Comparing methods with experiment: highest zone-center phonon (calculated without LO-TO splitting)

Cl (Cmce): experiment: 540 cm⁻¹ (15 K, Raman spectroscopy); 539 cm⁻¹ (Raman spectroscopy) | calculated: optB86b-vdW 456.2 cm⁻¹; BLYP+D3 437.4 cm⁻¹; PET-OMat-S+D3(BJ) (machine-learned potential) 474.6 cm⁻¹; rVV10 435.1 cm⁻¹; r2SCAN+D3(BJ) 503.7 cm⁻¹; HSE06+D3 560.5 cm⁻¹; rev-vdW-DF2 450.9 cm⁻¹; vdW-DF-cx 437 cm⁻¹
CuCrO2 (R-3m): experiment: 702.7 cm⁻¹ (3-layer polytype, powder, Raman); 703 cm⁻¹ (3-layer polytype, powder, Raman) | calculated: vdW-DF-cx 682 cm⁻¹; GGA-PBEsol 688 cm⁻¹; GGA-PBE 649 cm⁻¹; r²SCAN 700 cm⁻¹; LAK 685 cm⁻¹; HSE 714 cm⁻¹; revPBE 634 cm⁻¹; revPBE+D3 675 cm⁻¹
CaCN2 (R-3m): experiment: 2031 cm⁻¹ (powder, IR absorption) | calculated: MACE-MPA-0 (machine-learned potential) 2050 cm⁻¹; LDA 2114 cm⁻¹; PET-OMAD-S (machine-learned potential) 2043 cm⁻¹; r²SCAN 2070 cm⁻¹; r2SCAN+rVV10 2073 cm⁻¹; PET-MAD-S 1.6 (machine-learned potential) 1994 cm⁻¹; GGA-PBE 2050 cm⁻¹; GGA-PBEsol 2074 cm⁻¹
AgCrSe2 (R3m): experiment: 263.7 cm⁻¹ (single crystal, in the basal plane, 14 K, infrared reflectivity) | calculated: LDA 282.4 cm⁻¹; PET-OMat-S (machine-learned potential) 258.5 cm⁻¹; CHGNet 0.3.0 (machine-learned potential) 201.2 cm⁻¹; GGA-PBE 264.4 cm⁻¹; r²SCAN 266 cm⁻¹